When a (010)-oriented Zn2CdMgO4 surface (Cm) (5.0 Å slab) is calculated with PBE+D3(BJ), the valence band maximum below the vacuum level is 5.63 eV.
When the (001) surface of TiO2(B) (19.0 Å slab) is calculated with GGA-PBE, the valence band maximum below the vacuum level is 6.91 eV. Experimentally, TiO2 (P42/mnm) has an ionisation energy of 7.36 eV (single crystal, (001) face, photoelectron spectroscopy).
We ran LDA on a 2D sheet of SnSb2Te4 (R-3m) (2L) and found that its valence band maximum below the vacuum level is 4.78 eV.
When the (10-10) surface of PbSnS2 (R-3m) (4.8 Å film) is calculated with GGA-PBE, the valence band maximum below the vacuum level is 4.76 eV.
When a (110)-oriented Ti2N2O surface (Cmc21) (15.4 Å slab) is calculated with GGA-PBE, the valence band maximum below the vacuum level is 4.62 eV.
We ran HSE06@PBE on the (001) surface of galena (PbS) (Fm-3m) (8.8 Å slab) and found that its valence band maximum below the vacuum level is 4.67 eV. When PbS (Fm-3m) is measured, the ionisation energy is 5 eV (photoemission threshold).
We ran revPBE on a thin film exposing the (111) face of Ag2O (roughly 8 Å in thickness, outermost O sites occupied by Se) and found that its valence band maximum below the vacuum level is 5.24 eV.
We ran PW91 on a thin film exposing the (110) face of MgTe (roughly 12 Å in thickness, outermost Te sites occupied by Se) and found that its valence band maximum below the vacuum level is 4.56 eV.